Calculated properties

Compound & Symmetry & Case & Theory & Remark & Result & experimental value \\
\hline
B5PAs2Sb2 & Imm2 & - & PBEsol & doubtful: the gap is so narrow that the bands may be inverted & hole mass (harmonic mean over directions) 0.232 m_e & - \\
Al4Cu3PdZr4 & P2/m & - & optB88-vdW & - & computed band gap 0.00 eV & - \\
GeMoY & P4/nmm & - & LDA & - & density of states within about 0.2 eV of the Fermi level 0.867 states/eV per atom; largest spin moment on one atom 0.000 μB & - \\
Nb6PdGa & Pm-3 & - & HSE03 & - & computed band gap 0.00 eV & - \\
Sc2TeS & R3m & -1% biaxial strain in the (11-20) plane & BEEF-vdW & - & volume 21.1 Å³ per atom & - \\
BaK2O2 & P-3m1 & - & vdW-DF-cx & without LO-TO splitting & highest zone-center phonon frequency 343 cm⁻¹ & - \\
Pb3Ge2Se2Te3 & R3m & - & PBEsol & without LO-TO splitting & highest zone-center phonon frequency 159 cm⁻¹ & - \\
Na3S2Se2Ta & Fmm2 & - & r2SCAN & - & density 3.266 g/cm³; mean distance to the nearest neighbour 2.498 Å; lattice constant a 8.781 Å; lattice constant b 9.124 Å; lattice constant c 11.98 Å; mean distance from S to its nearest neighbour 2.275 Å & - \\
Cd3Hg2S7Zn2 & R3m & - & r2SCAN & - & computed smallest direct gap 0.845 eV & - \\
F6FrOs & R-3m & +2% isotropic strain within the (10-10) plane & HSE06 & - & net magnetic moment 0.38 μB per atom & - \\
N2OTaY & Pmc21 & - & r2SCAN & - & computed band gap 1.86 eV & N2OTaY (alloy, Pnma): band gap = 2.1 eV (diffuse reflectance) \\
AcBiNa2Se4 & P2/m & - & PBEsol & - & bulk modulus 35 GPa & - \\
AsB3PSb & P3m1 & - & MS-B86bl & - & hole mass (harmonic mean over directions) 0.272 m_e & - \\
Sn5GeSi4 & Imm2 & - & LDA & - & volume 26.0 Å³ per atom & - \\
Al4GaN5 & Immm & at 9 gigapascals & GW (G0W0@r2SCAN) & - & computed smallest direct gap 5.534 eV & - \\
Cl4CoCs2F2 & I4/mmm & - & r2SCAN & doubtful: the run may have ended in a false, metastable or unconverged electronic or spin state & density of states within about 0.4 eV of the Fermi level 0.468 states/eV per atom; spin polarisation near the Fermi level 36.27 %; highest zone-centre vibration of the computed cell 551.5 cm⁻¹; largest spin moment on one atom 2.610 μB & - \\